First-principles data

## SnGeSi2O8 (Imm2, orthorhombic), (010) biaxial strain, ε = +1%
SevenNet-0 (machine-learned potential) results
total energy per atom referenced to zero strain: 3.773 meV atom⁻¹
half-trace of the in-plane stress tensor (compression negative): 6.138 GPa

## B2 PtAl (Pm-3m), +1.5% biaxial strain in the (001) plane, other dimensions held
r²SCAN results
electronic density of states near the Fermi level (within about 0.2 eV): 0.323 states/eV per atom
total energy per atom referenced to zero strain: 8.707 meV atom⁻¹
half-trace of the in-plane stress tensor (compression negative): 5.960 GPa

## zirconium platinum sulfide ZrPtS4 (P2/m, monoclinic)
PBE+D3(BJ) results
ρ: 5.829 g/cm³
avg. NN distance r_NN: 2.449 angstrom
cell parameter a: 5.625 angstrom
cell length b: 3.609 angstrom
c lattice constant: 5.825 angstrom
conventional-cell β: 92.92 deg

## intermetallic TiMo (Pm-3m, cubic)
r2SCAN+rVV10 results
remark: doubtful: it includes the strain energy of another functional's geometry
E_form: -0.01 eV atom⁻¹

## GaAlAsSb (R3m, rhombohedral)
PBEsol results
remark: doubtful
C44: 28.66 GPa
VRH Poisson's ratio: 0.276
Vickers hardness H_V from an empirical formula: 4.637 GPa
v_L (polycrystal): 4.601 km/s
transverse elastic wave velocity in the polycrystal: 2.559 km/s
Debye temperature from elastic constants: 286.5 K

## CuAu-I AlGaAs2
PET-MAD-S 1.6 (machine-learned potential) results
frequency of the lowest Γ-point optical mode (negative values denote imaginary frequencies): 91.62 cm⁻¹

## magnesium iron nickel oxide Mg2FeNi3O8 (R-3m, rhombohedral)
PBE+U results
E_form: -1.71 eV atom⁻¹

## gallium aluminum arsenide Ga3AlAs4 (Pm, monoclinic), (001) biaxial strain, ε = +1%
GFN1-xTB (tight binding) results
total energy per atom referenced to zero strain: 1.813 meV atom⁻¹
half-trace of the in-plane stress tensor (compression negative): 1.145 GPa

## Cd3Co3B4O12 (R3, rhombohedral)
PBE+U results
E_form: -2.04 eV atom⁻¹

## BeMnAsCl (Cm, monoclinic)
rev-vdW-DF2 results
ρ: 4.044 g/cm³
avg. NN distance r_NN: 2.193 angstrom
cell parameter a: 12.45 angstrom
cell length b: 3.649 angstrom
c lattice constant: 6.347 angstrom
conventional-cell β: 96.78 deg

## strontium cadmium osmium oxide Sr2CdOsO6 (Fm-3m, cubic)
PBEsol results
E_form: -1.84 eV atom⁻¹

## intermetallic La2Co3Cu3 (Pmmm, orthorhombic), (001) biaxial strain, ε = +2.4%
PET-OMat-S (machine-learned potential) results
total energy per atom referenced to zero strain: 6.892 meV atom⁻¹
half-trace of the in-plane stress tensor (compression negative): 2.656 GPa

## indium gallium aluminum antimonide In2Ga3AlSb6 (P3m1, trigonal)
PET-MAD-S 1.6 (machine-learned potential) results
remark: without LO-TO splitting
maximum zone-center phonon frequency (no LO-TO splitting): 316 cm⁻¹

## Cd2HgS2Se (P3m1, trigonal), biaxially strained by +1.6% in the (0001) plane, cell otherwise fixed
PET-MAD-S 1.6 (machine-learned potential) results
total energy per atom referenced to zero strain: 4.968 meV atom⁻¹
half-trace of the in-plane stress tensor (compression negative): 1.823 GPa

## vanadium lead oxide VPbO4 (Cmmm, orthorhombic)
PET-OMat-S (machine-learned potential) results
remark: not the ground state
compression modulus: 167 GPa

## alpha-PbF2 (Pnma)
PBEsol results
cell parameter a: 6.397 angstrom
cell length b: 3.858 angstrom
c lattice constant: 7.649 angstrom
ρ: 8.627 g/cm³
avg. NN distance r_NN: 2.423 angstrom
experiment: a = 6.44, b = 3.899, c = 7.651 Å (diffraction, on the paper's own axes), density = 8.37 g/cm³ (α, PbCl2 type, X-ray)